{"compound": "chromium arsenate", "space_group": "I4_1md, #109", "method": "r2SCAN+U", "enthalpy of formation [eV atom⁻¹]": -1.8, "expt.": "CrAsO4 (phase not stated): formation enthalpy = -1.8347 eV/atom (298.15 K)"}
{"compound": "Ti2Ga", "space_group": "I4/mcm, #140", "method": "DFT (PBE)", "mass density [g/cc]": 5.48, "energy relative to the most stable decomposition products [meV per atom]": 91, "energy of cohesion [eV atom⁻¹]": 4.71, "density of states at the Fermi energy [per eV per atom]": 1.16}
{"compound": "Na2VO3", "space_group": "Fddd, #70", "method": "r2SCAN+U", "volume per atom [Å³/atom]": 11}
{"compound": "barium titanium selenide", "space_group": "P6_3mc, #186", "method": "HSE06 hybrid DFT", "calculated energy band gap [eV]": 0.1, "expt.": "BaTiSe3 (P31c): band gap = 0.2 eV (lowest absorption edge in polarised infrared transmission)"}
{"compound": "Cs3MgMn2Cl9", "space_group": "R3m, #160", "method": "r2SCAN+U+rVV10", "mass density [g/cc]": 3.47, "energy relative to the most stable decomposition products [meV per atom]": 2}
{"compound": "Li2CaAs2", "space_group": "I4/mmm, #139", "method": "r2SCANh", "magnetic moment [μ_B/atom]": 0.0}
{"compound": "Ca2Zr5O12", "space_group": "P-1, #2", "method": "DFT (PBE)", "volume per atom [Å³/atom]": 13}
{"compound": "LiGaSi2O6", "space_group": "Pma2, #28", "system": "temperature: 1200", "method": "PET-MAD corrected by r2SCAN, by heating in classical dynamics", "first structural phase transition temperature (change in average-structure symmetry, MD with a DFT-corrected MLIP) [K]": 188}
{"compound": "K2AgMoF6", "space_group": "Fm-3m, #225", "method": "r2SCAN+U", "mass density [g/cc]": 3.84, "energy relative to the most stable decomposition products [meV per atom]": 88}
{"compound": "wurtzite zinc telluride", "method": "DFT (PBE)", "volume per atom [Å³/atom]": 30, "expt.": "volume = 27.59 Å³/atom (diffraction)"}
{"compound": "ZrCCl8", "space_group": "P-1, #2", "method": "r2SCAN+rVV10", "mass density [g/cc]": 2.43, "energy relative to the most stable decomposition products [meV per atom]": 41, "energy of cohesion [eV atom⁻¹]": 3.61}
{"compound": "Pb2FeTaO6", "space_group": "C2/m", "method": "r2SCAN+U", "volume per atom [Å³/atom]": 16}
{"compound": "YPtGe", "space_group": "Imm2, #44", "method": "r2SCAN meta-GGA", "mass density [g/cc]": 10.17, "energy relative to the most stable decomposition products [meV per atom]": -86, "energy of cohesion [eV atom⁻¹]": 5.80, "density of states at the Fermi energy [per eV per atom]": 0.31}
{"compound": "TlAu3S2", "space_group": "P-3m1, #164", "method": "HSE06 hybrid DFT", "calculated minimum direct energy gap [eV]": 2.31, "mass density [g/cc]": 8.46, "energy relative to the most stable decomposition products [meV per atom]": 50}
{"compound": "Cs2PdBr3Cl", "space_group": "Cmc2_1, #36", "method": "r2SCAN+rVV10", "enthalpy of formation [eV atom⁻¹]": -1.5}
{"compound": "LuCd2F7", "space_group": "Aem2, #39", "method": "r2SCAN meta-GGA", "volume per atom [Å³/atom]": 12}
{"compound": "KBaVS4", "space_group": "I-4", "method": "DFT (PBE)", "mass density [g/cc]": 2.81, "energy relative to the most stable decomposition products [meV per atom]": 69, "energy of cohesion [eV atom⁻¹]": 4.19}
{"compound": "Rb2Hg5S6", "space_group": "F222, #22", "method": "r2SCAN meta-GGA", "volume per atom [Å³/atom]": 31}
{"compound": "AgScSe2", "space_group": "P2_12_12_1, #19", "method": "HSE06 hybrid DFT", "calculated energy band gap [eV]": 1.7}
{"compound": "ZrMoRu2", "space_group": "Fm-3m, #225", "method": "r2SCAN meta-GGA", "largest site-resolved magnetic moment [μ_B]": 0.52, "J_s [T]": 0.25, "absolute spin polarisation at the Fermi level [%]": 61, "energetic preference for ferromagnetism over the lowest-lying alternative ordering [meV per magnetic atom]": 17}
{"compound": "wurtzite MgTe", "space_group": "P63mc", "method": "HSE06 hybrid DFT", "calculated minimum direct energy gap [eV]": 3.30, "calculated SOC-corrected band gap [eV]": 3.02, "mass density [g/cc]": 3.73, "energy relative to the most stable decomposition products [meV per atom]": -506, "expt.": "band gap = 3.49 eV (β, wurtzite, direct), density = 3.85 g/cm³ (wurtzite)"}
{"compound": "Li2BaW2O8", "space_group": "P321, #150", "method": "HSE06 hybrid DFT", "calculated energy band gap [eV]": 6.7}
{"compound": "C2H3O2Br", "space_group": "P21", "method": "r2SCAN+D4", "magnetic moment [μ_B/atom]": 0.0}
{"compound": "LaLu3S6", "space_group": "P2_1/m, #11", "method": "r2SCAN meta-GGA", "G-modulus [GPa]": 40, "E [GPa]": 102}